Within CHGNet 0.3.0 (machine-learned potential), A-type yttrium(III) oxide [P3̄m1, #164] ((101̄0) in-plane biaxial strain of +2%) (remark: without LO-TO splitting) is found to have a highest zone-center phonon of 480 cm⁻¹. Measurements on unstrained Y2O3 (Ia-3) find a highest zone-centre phonon of 592 cm⁻¹ (powder, Raman).
Within non-SCC DFTB (tight binding), 4H-SiC [P63mc] (+0.8% uniaxial strain along [1-100]) (remark: without LO-TO splitting) is found to have a highest zone-center phonon of 795 cm⁻¹. In experiments on unstrained SiC (3-layer polytype, F-43m), the highest zone-centre phonon is 795 cm⁻¹ (Raman).
Within DFT (PBEsol), MoAl2 [I4/mmm] (remark: without LO-TO splitting) is found to have a highest zone-center phonon of 316 cm⁻¹.
Within DFT (PBEsol), hexagonal Ru₃ThSi₂ [P6/mmm, #191] (remark: without LO-TO splitting) is found to have a highest zone-center phonon of 439 cm⁻¹.